LDA (VWN) predicts that CrSBr [Pmmn] has a total magnetic moment per atom of 1.00 μ_B/atom. Experiment gives it a saturation moment per atom of 0.9167 μB (orthorhombic layered van der Waals, single crystal, in a saturating field, magnetization).
GFN1-xTB (tight binding) predicts that GeSi5 [P3m1] has a B0 of 83 GPa.
rSCAN predicts that SnGe2SiO8 [Pm] (uniaxially strained by -3% along [010]) has a CBM effective mass of 0.30 m_0.
GW (G0W0 from PBE) gives InBN2 [P3m1] a calculated smallest direct gap of 1.391 eV.
r2SCAN+rVV10 predicts that hexagonal GST-225 has a calculated smallest direct gap of 0.356 eV. In experiments on it, the optical gap is 0.5 eV (hexagonal).
PBE gives ordered Hf0.25Zr0.75O2 [Pmm2] an a-axis length of 3.615 Å, a cell parameter along the b axis of 7.227 Å, a lattice parameter c of 5.267 Å, a density of 7.001 g/cm^3 and a ⟨dNN⟩ of 2.074 Å.
LDA gives Mg7La [P4/mmm] a DOS at the Fermi level of 0.543 states/eV per atom.
MACE-MPA-0 (machine-learned potential) gives LiCoAl2 [Fm-3m] a longitudinal sound velocity vl (polycrystalline) of 7.048 km/s, an aggregate shear-wave velocity VS of 4.200 km/s and a ΘD (elastic) of 597.6 K.
PW91 predicts that Ag2NiSn [Pm] (ε_biax = +2.25% in the (001) plane) has a V/N of 17.8 Å^3/atom.
TPSS predicts that InAlO3 [R3m] has a V/N of 10.4 Å^3/atom.
MACE-MPA-0 (machine-learned potential) gives LiVP3O10H [C2] a V/N of 15.3 Å^3/atom.
PBEsol gives ZrGeO4 (zirconium germanate) [Cmmm] a calculated smallest direct gap of 1.171 eV.
PBE predicts that CoNiC2O6 [R-3] (ε_biax = +0.8% in the (10-10) plane) has a maximum site-projected spin moment of 2.572 μB, a ΔE vs. the undeformed cell of 0.594 meV/atom and an avg. in-plane stress (+ = tension) of 1.621 GPa.
r2SCAN gives Ti2S3O [Amm2] (uniaxially strained by -0.8% along [010]) (remark: doubtful: it includes the strain energy of another functional's geometry) a ΔE vs. the undeformed cell of 2.006 meV/atom.
PBE predicts that TiTeO4 [Cmmm] (keeping the HfTeO4 lattice) has a calculated electronic band gap of 0.93 eV.
PBEsol gives Ba2TiSnO6 [Fm-3m] (+2.4% equibiaxial strain in (001), other strain components zero) a ⟨dNN⟩ of 2.185 Å, a min. O–1NN distance of 1.967 Å and a maximum first-shell bond length around oxygen of 2.125 Å.
r2SCAN predicts that ScSn2NbO6 [P4/mmm] (remark: without LO-TO splitting) has an ω_max(Γ) of 751 cm-1.
PBEsol predicts that IrNiSi [F-43m] has a mean density of states in a window of roughly ±0.2 eV centred on EF of 0.813 states/eV per atom and a Fermi velocity averaged over the Fermi surface of 3.632 10⁵ m/s.
PBE predicts that 10H-zinc sulphide (at a pressure of 4.5 GPa) has an a-axis length of 3.775 Å, a lattice parameter c of 30.86 Å, a density of 4.247 g/cm^3, a ⟨dNN⟩ of 2.312 Å, a min. Zn–1NN distance of 2.312 Å and a maximum first-shell bond length around zinc of 2.317 Å. In experiments on ZnS (phase not stated) at ambient pressure, the density is 4.075 g/cm³. In experiments on ZnS (wurtzite 10H, P63mc) at ambient pressure, a = 3.824, c = 31.2 Å.
PBEsol predicts that V2Se8I [I422] (uniaxially strained by +0.75% along [110]) (remark: doubtful: the gap is so narrow that the bands may be crossed or inverted) has a calculated smallest direct gap of 0.130 eV.
PBEsol gives baddeleyite-type titania (ε_biax = -1% in the (010) plane) (remark: doubtful) a directional harmonic mean hole mass ⟨1/mh*⟩⁻¹ of 1.291 m_0. In experiments on unstrained TiO2 (anatase, I41/amd), the hole mass is 0.8 m_e.
PBE gives ZrMo3Si4 [Pmm2] (remark: doubtful) a mean density of states in a window of roughly ±0.2 eV centred on EF of 0.509 states/eV per atom.
PET-MAD-S 1.6 (machine-learned potential) gives ordered GaP0.2Sb0.8 [I-4] a B0 of 53 GPa.
optB88-vdW predicts that Au2PdAg [F-43m] has a V/N of 17.3 Å^3/atom.